NiSnO3 in R-3 by HSE => theoretical Eg^dir 3.53 eV, crystallographic density Dx 6.75 g/cm3, signed distance to the hull of all other phases (positive above) 48 meV/atom
P2Te3 in P21/c by HSE => theoretical Eg^dir 1.65 eV, theoretical band gap with SOC 1.46 eV
BiAlS3 in Ama2 by HSE => theoretical Eg^dir 2.93 eV, theoretical band gap with SOC 2.03 eV
β-Al2Te3 by HSE => theoretical Eg^dir 2.54 eV; vs experiment: Al2Te3 (wurtzite, P63mc): optical gap = 2.2 eV (300 K)
SiB2CP2 in Cmc21 by HSE06+D3 => theoretical Eg^dir 1.85 eV, crystallographic density Dx 3.15 g/cm3, signed distance to the hull of all other phases (positive above) 181 meV/atom
KMg2RhSb3O11(OH) in P-1 by HSE => theoretical Eg^dir 3.09 eV
Cs2HgSnS4 in P21/c by HSE => theoretical Eg^dir 3.07 eV
CsTlZnB2O5 in P21/c by HSE => theoretical Eg^dir 4.74 eV
ThMo2O8 in I4/m by HSE => theoretical Eg^dir 5.13 eV, theoretical band gap with SOC 5.00 eV
La2W3O12 in P-421m by HSE => theoretical Eg^dir 5.95 eV, crystallographic density Dx 5.18 g/cm3, signed distance to the hull of all other phases (positive above) -26 meV/atom; vs experiment: La2W3O12 (C2/c): density = 6570 kg/m³
Si4BC4P in R3m by r²SCAN => theoretical Eg^dir 2.29 eV
ordered Mg0.2Zn0.8S in P3m1 by HSE => theoretical Eg^dir 3.15 eV
spinel CdAl2S4 by HSE => theoretical Eg^dir 3.54 eV; vs experiment: CdAl2S4 (tetragonal, I-4): band gap = 4.2 eV (approximate)
Na2BiInS4 in P2/c by HSE => theoretical Eg^dir 3.03 eV, theoretical band gap with SOC 2.20 eV
SrTa2O6 in P-31m by HSE => theoretical Eg^dir 6.10 eV, theoretical band gap with SOC 6.06 eV, crystallographic density Dx 6.95 g/cm3, signed distance to the hull of all other phases (positive above) 16 meV/atom; vs experiment: SrTa2O6 (Pnma): band gap = 4.4 eV (powder, diffuse-reflection absorption spectroscopy); SrTa2O6 (orthorhombic, Pnma): band gap = 4.4 eV
ZrTiSn2O6 in R3 by HSE => theoretical Eg^dir 3.26 eV, theoretical band gap with SOC 2.78 eV, crystallographic density Dx 4.26 g/cm3, signed distance to the hull of all other phases (positive above) 71 meV/atom